First-principles data

We ran r2SCAN+rVV10 on Ta2Te3 (space group C2/m, monoclinic) and found that its pressure dependence ∂ν_i/∂P of the highest-frequency vibration is 1.9 cm-1/GPa, its Grueneisen coefficient of the highest-lying vibrational mode is 0.30, its minimum phonon Gruneisen parameter with a low-frequency cutoff of 50 cm-1 is 0.2 and its bulk modulus (K) is 35 GPa.
When BeCd3Te4 (space group I-42m, tetragonal) is calculated with r2SCAN+rVV10, the pressure dependence ∂ν_i/∂P of the highest-frequency vibration is 16.0 cm-1/GPa, the Grueneisen coefficient of the highest-lying vibrational mode is 1.78, the minimum phonon Gruneisen parameter with a low-frequency cutoff of 50 cm-1 is -0.4 and the bulk modulus (K) is 47 GPa.
We ran r²SCAN on CCl2N2Sr2 (space group C2/m, monoclinic) and found that its pressure dependence ∂ν_i/∂P of the highest-frequency vibration is 9.6 cm-1/GPa, its Grueneisen coefficient of the highest-lying vibrational mode is 0.21, its minimum phonon Gruneisen parameter with a low-frequency cutoff of 50 cm-1 is -0.01 and its bulk modulus (K) is 45 GPa.
We ran r²SCAN on GeMnSc (space group P-62m, hexagonal) and found that its pressure dependence ∂ν_i/∂P of the highest-frequency vibration is 5.0 cm-1/GPa, its Grueneisen coefficient of the highest-lying vibrational mode is 1.78, its minimum phonon Gruneisen parameter with a low-frequency cutoff of 50 cm-1 is 0.8 and its bulk modulus (K) is 92 GPa.
When Bi2MnNiO6 (space group C2/c, monoclinic) is calculated with r2SCAN+U, the pressure dependence ∂ν_i/∂P of the highest-frequency vibration is 7.0 cm-1/GPa, the Grueneisen coefficient of the highest-lying vibrational mode is 1.48, the minimum phonon Gruneisen parameter with a low-frequency cutoff of 50 cm-1 is -0.36 and the bulk modulus (K) is 135 GPa.
When AuMg2Sr (space group Cmcm, orthorhombic) is calculated with r²SCAN, the pressure dependence ∂ν_i/∂P of the highest-frequency vibration is 5.7 cm-1/GPa, the Grueneisen coefficient of the highest-lying vibrational mode is 0.88, the minimum phonon Gruneisen parameter with a low-frequency cutoff of 50 cm-1 is 0.6 and the bulk modulus (K) is 37 GPa.
We ran r²SCAN on H3PdYb (space group Pm-3m, cubic) and found that its pressure dependence ∂ν_i/∂P of the highest-frequency vibration is 23.9 cm-1/GPa, its Grueneisen coefficient of the highest-lying vibrational mode is 2.09, its minimum phonon Gruneisen parameter with a low-frequency cutoff of 50 cm-1 is 0.35 and its bulk modulus (K) is 106 GPa.
When GeTe2 (space group I-42d, tetragonal) is calculated with r2SCAN+rVV10, the pressure dependence ∂ν_i/∂P of the highest-frequency vibration is -1.2 cm-1/GPa, the Grueneisen coefficient of the highest-lying vibrational mode is -0.07, the minimum phonon Gruneisen parameter with a low-frequency cutoff of 50 cm-1 is -0.4 and the bulk modulus (K) is 13 GPa.
We ran r²SCAN on Ba2NbN3 (space group C2/c) and found that its pressure dependence ∂ν_i/∂P of the highest-frequency vibration is 3.8 cm-1/GPa, its Grueneisen coefficient of the highest-lying vibrational mode is 0.28, its minimum phonon Gruneisen parameter with a low-frequency cutoff of 50 cm-1 is 0.06 and its bulk modulus (K) is 66 GPa.
When InSbTe2 (space group R3m) is calculated with r2SCAN+rVV10, the pressure dependence ∂ν_i/∂P of the highest-frequency vibration is 1.8 cm-1/GPa, the Grueneisen coefficient of the highest-lying vibrational mode is 0.30, the minimum phonon Gruneisen parameter with a low-frequency cutoff of 50 cm-1 is -4.2 and the bulk modulus (K) is 25 GPa.
We ran r2SCAN+U on Co2O(PO4) (space group I41/amd) and found that its pressure dependence ∂ν_i/∂P of the highest-frequency vibration is 6.2 cm-1/GPa, its Grueneisen coefficient of the highest-lying vibrational mode is 0.95 and its bulk modulus (K) is 160 GPa.
We ran r²SCAN on Co2DyGe2 (space group I4/mmm, tetragonal) and found that its pressure dependence ∂ν_i/∂P of the highest-frequency vibration is 4.0 cm-1/GPa, its Grueneisen coefficient of the highest-lying vibrational mode is 1.67, its minimum phonon Gruneisen parameter with a low-frequency cutoff of 50 cm-1 is 1.4 and its bulk modulus (K) is 124 GPa.
We ran r²SCAN on Ni2Zn3Ge (space group Fd-3m) and found that its pressure dependence ∂ν_i/∂P of the highest-frequency vibration is 4.2 cm-1/GPa, its Grueneisen coefficient of the highest-lying vibrational mode is 1.93, its minimum phonon Gruneisen parameter with a low-frequency cutoff of 50 cm-1 is 1.0 and its bulk modulus (K) is 140 GPa.
When ZnV2O6 (space group Pbcn) is calculated with r²SCAN, the pressure dependence ∂ν_i/∂P of the highest-frequency vibration is 3.2 cm-1/GPa, the Grueneisen coefficient of the highest-lying vibrational mode is 0.54, the minimum phonon Gruneisen parameter with a low-frequency cutoff of 50 cm-1 is 0.16 and the bulk modulus (K) is 159 GPa. Experimentally, ZnV2O6 (monoclinic ambient phase, C2/m) has a bulk modulus of 129 GPa (300 K, high-pressure synchrotron powder XRD).
When BeCdO2 (space group I-42d, tetragonal) is calculated with r²SCAN, the pressure dependence ∂ν_i/∂P of the highest-frequency vibration is 7.8 cm-1/GPa, the Grueneisen coefficient of the highest-lying vibrational mode is 1.63, the minimum phonon Gruneisen parameter with a low-frequency cutoff of 50 cm-1 is 0.17 and the bulk modulus (K) is 145 GPa.
We ran r²SCAN on CoPt3 (space group Pm-3m) and found that its pressure dependence ∂ν_i/∂P of the highest-frequency vibration is 2.1 cm-1/GPa, its Grueneisen coefficient of the highest-lying vibrational mode is 2.56, its minimum phonon Gruneisen parameter with a low-frequency cutoff of 50 cm-1 is 2.5 and its bulk modulus (K) is 243 GPa.
When Mn2CoGe (space group Imm2) is calculated with r²SCAN, the pressure dependence ∂ν_i/∂P of the highest-frequency vibration is 4.1 cm-1/GPa, the Grueneisen coefficient of the highest-lying vibrational mode is 1.73, the minimum phonon Gruneisen parameter with a low-frequency cutoff of 50 cm-1 is 1.42 and the bulk modulus (K) is 115 GPa.
We ran r²SCAN on MnCu4Sn (space group F-43m) and found that its pressure dependence ∂ν_i/∂P of the highest-frequency vibration is 5.5 cm-1/GPa, its Grueneisen coefficient of the highest-lying vibrational mode is 2.08, its minimum phonon Gruneisen parameter with a low-frequency cutoff of 50 cm-1 is 1.1 and its bulk modulus (K) is 126 GPa.
When PdSe (space group P42/m, tetragonal) is calculated with r²SCAN, the pressure dependence ∂ν_i/∂P of the highest-frequency vibration is 3.5 cm-1/GPa, the Grueneisen coefficient of the highest-lying vibrational mode is 1.39, the minimum phonon Gruneisen parameter with a low-frequency cutoff of 50 cm-1 is -0.5 and the bulk modulus (K) is 103 GPa.
We ran r²SCAN on MnHC2O3 (space group P21/c, monoclinic) and found that its pressure dependence ∂ν_i/∂P of the highest-frequency vibration is -4.9 cm-1/GPa, its Grueneisen coefficient of the highest-lying vibrational mode is -0.06, its minimum phonon Gruneisen parameter with a low-frequency cutoff of 50 cm-1 is -0.5 and its bulk modulus (K) is 47 GPa.
We ran r²SCAN on InO4V-I and found that its pressure dependence ∂ν_i/∂P of the highest-frequency vibration is 5.8 cm-1/GPa, its Grueneisen coefficient of the highest-lying vibrational mode is 0.79, its minimum phonon Gruneisen parameter with a low-frequency cutoff of 50 cm-1 is -12.3 and its bulk modulus (K) is 132 GPa. Experiment gives InO4V (Cmcm) a bulk modulus of 69 GPa (powder, synchrotron X-ray diffraction in a diamond-anvil cell).
We ran r²SCAN on B2 HfPt (space group Pm-3m, cubic) and found that its pressure dependence ∂ν_i/∂P of the highest-frequency vibration is 2.2 cm-1/GPa, its Grueneisen coefficient of the highest-lying vibrational mode is 4.10, its minimum phonon Gruneisen parameter with a low-frequency cutoff of 50 cm-1 is 4.1 and its bulk modulus (K) is 192 GPa.
We ran r²SCAN on orthorhombic H2NNa (remark: In frozen waves, with the same functional and other k-points, the mode nearest to the one at 20 cm⁻¹ lies at 4, so that frequency is doubtful) and found that its pressure dependence ∂ν_i/∂P of the highest-frequency vibration is 8.0 cm-1/GPa, its Grueneisen coefficient of the highest-lying vibrational mode is 0.02 and its bulk modulus (K) is 9.3 GPa.
When La3Pt4 (space group R-3, rhombohedral) is calculated with r²SCAN, the pressure dependence ∂ν_i/∂P of the highest-frequency vibration is 2.2 cm-1/GPa, the Grueneisen coefficient of the highest-lying vibrational mode is 1.50, the minimum phonon Gruneisen parameter with a low-frequency cutoff of 50 cm-1 is 1.0 and the bulk modulus (K) is 97 GPa.